B2 Na2 O6 Pb1 (R-3) was studied in HSE06 hybrid DFT, where its calculated band-gap energy equals 3.18 eV.

Sc2HfSe4 (C2/m) was studied in r2SCAN meta-GGA, where its E_form equals -1.73 eV atom⁻¹.

Within PBE0, Ge1 O8 Zr3 (I-42m) is found to have a calculated Eg^dir of 6.74 eV, a ρ_calc of 6.03 g/cm3 and a signed distance to the hull of all other phases (positive above) of 5 meV per atom.

Within r2SCAN meta-GGA, Ca1 N2 Zn2 (P-3m1) is found to have a B0 of 135 GPa.

Within r2SCAN with the coupling to phonons, Ho5S7 (C2/m) is found to have a r2SCAN Sommerfeld coefficient of 3.90 mJ/(mol K²).

Al1 P1 Se1 Zn1 (R3m) was studied in HSE06, on the structure from HSEsol, of the electrons alone, at long wavelengths, where its refractive index n (HSE06) equals 2.572 and its HSE06-calculated refractive-index anisotropy Δn equals 0.028.

Within HSE06+D3, Al2 Sn1 Te1 (I-42d) is found to have a calculated band-gap energy of 1.60 eV.

The (20-21) surface of hcp Hf (P63/mmc) was studied in r2SCAN meta-GGA, where its surface energy γ equals 2.05 J m⁻².

Ba2 Ge1 S4 (Pnma) was studied in r2SCAN with the gap of HSE06, with independent particles, where its film k at 532 nm equals 0.00 and its film n at 532 nm equals 2.33.

Hf1 La1 Pd6 (P4/mmm) was studied in the Boltzmann equation for a metal (r2SCAN, scaled by Ziman's formula, with PBEsol's spin-orbit correction), where its phonon-limited resistivity at 77 K from the Ziman formula (r2SCAN, including any spin-orbit correction) equals 1.71 μΩ cm.

In the lab, Mn1 Sn1 Te4 Tl2 (I-42m) shows a volume of 31.72 Å³/atom (175 K, diffraction). Within r2SCAN meta-GGA, Mn1 Sn1 Te4 Tl2 (I-42m) is found to have an atomic volume of 33.4 Å³ per atom.

Within HSE06 hybrid DFT, ordered Mg0.125Zn0.875O (Cm) is found to have a ρ_calc of 5.31 g/cm3 and a signed distance to the hull of all other phases (positive above) of 9 meV per atom.

La3 N6 Ta2(1 0 3) (I4/mmm) was studied in r2SCAN meta-GGA, where its surface energy γ equals 1.49 J m⁻².

Hf2ZrSi2 (Cmmm) was studied in r2SCAN meta-GGA, where its modulus of rigidity (G) equals 103 GPa and its elastic modulus (E) equals 249 GPa.

BaTiF6 (Fm-3m) was studied in r2SCAN+U+rVV10, without spin-orbit coupling, at 300 K, where its DOS effective mass of electrons mde equals 20.44 m_e and its m*_DOS,h equals 36.78 m_e.

Measurements on the (111) surface of CaF2 (Fm-3m) find a surface energy of 0.45 J/m² ((111) face, 298 K). Within r2SCAN+rVV10, fluorite CaF2(1 1 1) is found to have a surface energy γ of 0.60 J m⁻².

B3 La1 Ni1 O7 (Cmme) was studied in r2SCAN+U, where its B0 equals 208 GPa.

Within r2SCAN+U with the gap of HSE06, with independent particles, Cu1 Fe2 Na3 O6 (C2/m) is found to have a film k at 248 nm of 0.55 and a film n at 248 nm of 1.95.

Measurements on Y2O2S (P-3m1) find a band gap of 4.6 eV and a density of 4.86 g/cm³. Within r2SCAN0, hexagonal Y2O2S is found to have a calculated Eg^dir of 5.33 eV, a calculated Eg^SOC of 5.06 eV, a ρ_calc of 4.93 g/cm3 and a signed distance to the hull of all other phases (positive above) of -106 meV per atom.

Cd1 In4 Sb4 Se1 (R3m) was studied in Boltzmann equation in r2SCAN+rVV10, where its off-diagonal fraction κOD/κL at room temperature (BTE, r2SCAN) equals 2.00 % and its average relative linewidth ⟨Γ/ω⟩ at room temperature from the r2SCAN phonon Boltzmann equation equals 1.70 %.

The (21-30) surface of Lu3Al (P63/mmc) was studied in r2SCAN meta-GGA, where its surface energy γ equals 1.32 J m⁻².

Within r2SCAN's bands fitted to HSE06's (with spin-orbit coupling), K2SnO3 (Pnma) is found to have a bandgap of the input band structure (HSE06 with SOC) of 3.99 eV.

Experimentally, Ba1 I2 O6 (C2/c) has a formation enthalpy of -1027 kJ/mol (compiled standard thermochemical table). Ba1 I2 O6 (C2/c) was studied in r2SCANh, where its E_form equals -1.11 eV atom⁻¹.

Within r2SCAN+rVV10, Pb1 Sn4 Te5 (I4/mmm) is found to have a ρ_calc of 6.75 g/cm3, a signed distance to the hull of all other phases (positive above) of 4 meV per atom and an atomisation energy per atom of 3.24 eV atom⁻¹.